Q: What does LDA give for AlBP2 (P-4m2) (-2.25% biaxial strain in the (110) plane) (remark: without LO-TO splitting)?
A: The highest-frequency Γ mode without LO–TO splitting is 694 1/cm.

Q: What does r2SCAN give for intermetallic Au$_{2}$AgSn (#187)?
A: The lowest Γ-point phonon frequency excluding acoustic modes (imaginary reported as negative) is 71.65 1/cm.

Q: What does PBEsol give for indium aluminum silicide (InAlSi) (#216)?
A: The lowest Γ-point phonon frequency excluding acoustic modes (imaginary reported as negative) is 166.5 1/cm.

Q: What does r2SCAN give for ZrHfCN (P4/mmm)?
A: The volume per atom is 12.3 Å^3/atom.

Q: What does PBEsol give for B1 lithium chloride?
A: The Poisson's ratio (Voigt–Reuss–Hill average) is 0.224, the longitudinal wave velocity of the polycrystalline aggregate is 5.546 km s⁻¹, the polycrystalline shear wave velocity is 3.306 km s⁻¹ and the Debye temperature derived from elastic moduli is 430.4 K.
Experiment gives it a Poisson's ratio of 0.245 (298 K), a longitudinal speed of sound of 5.26 km/s (298 K), a transverse speed of sound of 3.046 km/s (rock salt, 295 K, Hill average of measured single-crystal constants, ultrasonic pulse) and a Debye temperature of 429 K (NaCl structure, from elastic constants, near 0 K).

Task: estimate the PET-OMat-S (machine-learned potential) result for WTaCSi (#25).
Answer: lowest Γ-point phonon frequency excluding acoustic modes (imaginary reported as negative) 107.3 1/cm

Task: estimate the PBEsol result for zirconium diboride (#191) (with the lattice vectors of TaB$_{2}$).
Answer: resistivity ρ at 300 K 3.4 uOhm cm
Measurements on unstrained ZrB2 (P6/mmm) find a resistivity of 9.2 μΩ cm (298 K).

Q: What does PET-OMat-S+D3(BJ) (machine-learned potential) give for delafossite CuGaO2 (R-3m)?
A: The κ$_{l}$,avg (300 K) is 22.36 W m⁻¹ K⁻¹, the phonon thermal conductivity perpendicular to the c-axis at 300 K is 16.44 W m⁻¹ K⁻¹, the lattice thermal conductivity κ$_{L}$ along c at 300 K is 34.20 W m⁻¹ K⁻¹ and the average κ$_{L}$ at 300 K (isotopically pure) is 22.70 W m⁻¹ K⁻¹.

Task: estimate the PBE result for Ga2BP3 (P3m1).
Answer: theoretical minimum direct band gap 0.737 eV

Task: estimate the PBEsol result for phi-AgIn$_{2}$.
Answer: cell length a 6.792 Å, lattice parameter c 5.665 Å, density ρ 8.578 g/cc and average distance from each atom to its closest neighbor 2.899 Å
Measurements on AgIn2 (I4/mcm) find a = 6.883, c = 5.615 Å (CuAl2 type).

Q: What does r2SCAN give for cuprite cuprous oxide (P = 20 GPa)?
A: The volume per atom is 11.4 Å^3/atom.
As measured, Cu2O (Pn-3m) at ambient pressure has a volume of 12.97 Å³/atom (diffraction).

Task: estimate the PBE+D3(BJ) result for diamond cubic tin (P = 0.5 GPa).
Answer: volume per atom 35.4 Å^3/atom
As measured, Sn (Fd-3m) at ambient pressure has a volume of 34.19 Å³/atom (diffraction).